We ran vdW-DF-cx on fluorite-type CoSi2 in Fm-3m and found that its cell volume per atom is 12.6 Å^3/atom. Experimentally, it has a volume of 12.87 Å³/atom (diffraction).
When Au2Ti in I4/mmm, #139 is calculated with PBE0, the unit cell dimension a is 3.424 angstrom and the lattice parameter c is 8.662 angstrom. In the lab, it shows a = 3.419, c = 8.514 Å (C11b).
We ran AM05 on gamma-copper(I) iodide and found that its zone-centre transverse optical phonon frequency is 137 cm^-1. Experiment gives it a zone-centre TO phonon of 124 cm⁻¹ (zincblende).
When O21Pb4Se6V2 in Fdd2, #43 is calculated with AM05, the unit cell dimension a is 12.177 angstrom, the cell parameter along the b axis is 25.802 angstrom and the lattice parameter c is 13.479 angstrom. As measured, it has a = 12.215, b = 25.029, c = 13.015 Å (296 K, diffraction, on the paper's own axes).
We ran r2SCAN-L on Heusler GaNi2V and found that its unit cell dimension a is 5.770 angstrom. Experimentally, it has a = 5.806 Å (diffraction).
When TaFe2 in P63/mmc is calculated with r2SCAN0, the enthalpy of formation is -0.02 eV per atom. In experiments on TaFe2 (P63/mmc), the formation enthalpy is -0.199 eV/atom (298 K).
When Ag2O2Pd in Immm, #71 is calculated with DFT (PBE), the cell volume per atom is 14.3 Å^3/atom. In the lab, it shows a volume of 13.56 Å³/atom (diffraction).
When zircon-type dysprosium vanadate is calculated with optB88-vdW, the elastic stiffness constant C33 is 310 GPa, the elastic stiffness constant C44 is 46.5 GPa and the elastic stiffness constant C66 is 17.2 GPa. Experimentally, DyVO4 (I41/amd) has a C66 of 15 GPa (tetragonal I4_1/amd, 298 K, Brillouin scattering).
When β-iron monoboride is calculated with RPBE, the Fe spin moment is 1.26 μ_B. As measured, FeB (Pnma) has an ordered moment of 1.1 μB (for Fe, 4 K, magnetisation).
We ran optB88-vdW on O5S2Sm2Ti2 in I4/mmm, #139 and found that its enthalpy of formation is -3.14 eV per atom.
We ran RPBE on lithium gadolinium fluoride in I41/a, #88 and found that its unit cell dimension a is 5.371 angstrom and its lattice parameter c is 11.213 angstrom.
When langasite-type CTGS is calculated with DFT (PBEsol), the high-frequency dielectric constant is 3.55.
We ran BLYP on half-Heusler titanium nickel tin and found that its enthalpy of formation is -0.48 eV per atom.
We ran r2SCAN meta-GGA on rhombohedral Bi2Se3 in R-3m and found that its bulk elastic modulus is 23 GPa. Measurements on Bi2Se3 (R-3m) find a bulk modulus of 32.9 GPa (powder, equation-of-state fit).
When beta-AuTi3 in Pm-3n, #223 is calculated with r2SCAN meta-GGA, the enthalpy of formation is -0.38 eV per atom.
When Al2Mn3O12Si3 garnet is calculated with rVV10, the bulk elastic modulus is 162 GPa. When Al2Mn3O12Si3 (Ia-3d) is measured, the bulk modulus is 171.8 GPa (spessartine, isothermal, powder XRD compression).
When Na2Ta4O11 in R-3c is calculated with AM05, the calculated minimum direct energy gap is 3.65 eV. Experimentally, Na2Ta4O11 (R-3c) has a smallest direct gap of 4.5 eV (powder, UV-vis diffuse reflectance).
We ran HSEsol on paraelectric antimony sulfoiodide and found that its aggregate shear modulus is 10.5 GPa, its polycrystalline Young's modulus E is 26.2 GPa, its effective isotropic Poisson ratio is 0.244, its elastic stiffness constant C11 is 26.3 GPa, its elastic stiffness constant C12 is 8.7 GPa and its elastic stiffness constant C13 is 6.7 GPa.
We ran r2SCAN0 on Ag3VO4 in C2/c and found that its calculated band gap is 3.26 eV.
When Na2B8O13 in P21/c is calculated with HSE06+D3, the calculated band gap is 7.39 eV.
We ran HSE06 hybrid DFT on B19 TiPt in Pmma and found that its cell volume per atom is 15.4 Å^3/atom. In the lab, TiPt (Pm-3m) shows a volume of 16.26 Å³/atom (diffraction).
When MgCu2-type Al2Gd is calculated with vdW-DF-cx, the bulk elastic modulus is 80 GPa. When it is measured, the bulk modulus is 78 GPa.
We ran PBE+D3 on antimony selenoiodide in Pnma, #62 and found that its cell volume per atom is 30.8 Å^3/atom. In experiments on it, the volume is 31.15 Å³/atom (diffraction).
When palladium thiophosphate in P-3m1, #164 is calculated with vdW-DF-cx, the unit cell dimension a is 6.820 angstrom and the lattice parameter c is 7.258 angstrom. Experiment gives it a = 6.836, c = 7.239 Å (trigonal, single crystal).
We ran DFT (PBE) on calcite-type zinc carbonate and found that its calculated minimum direct energy gap is 4.54 eV.
We ran r2SCAN meta-GGA on Ta3N5 in Cmcm and found that its calculated minimum direct energy gap is 1.84 eV.
When kotoite-type nickel orthoborate is calculated with B3LYP (remark: in its own antiferromagnetic order), the total magnetic moment per atom is 0.00 μ_B/atom.
When Heusler Ru2TiSn in Fm-3m is calculated with HSE06, corrected for spin-orbit coupling, the calculated band gap is 0.65 eV.
When pyrochlore yttrium dititanate is calculated with HSE06 hybrid DFT, the unit cell dimension a is 10.065 angstrom. In experiments on it, a = 10.093 Å (pyrochlore, 273 K, regression of lattice parameter data, value at 0 C).
When BiCdClO2 in P21/m, #11 is calculated with optB88-vdW, the unit cell dimension a is 6.140 angstrom, the cell parameter along the b axis is 4.206 angstrom, the lattice parameter c is 7.610 angstrom and the crystallographic angle β is 100.57 deg. In experiments on BiCdClO2 (P21/m), a = 7.588, b = 4.14, c = 6.059 Å (293 K, powder X-ray diffraction, on the paper's own axes).
We ran PBE+D3 on hexagonal magnesium diboride and found that its enthalpy of formation is -0.18 eV per atom. Experiment gives it a formation enthalpy of -55.66 kJ/mol (calorimetry).
We ran HSE06+D3 on ZnSeO3 in Pbca and found that its calculated band gap is 5.87 eV.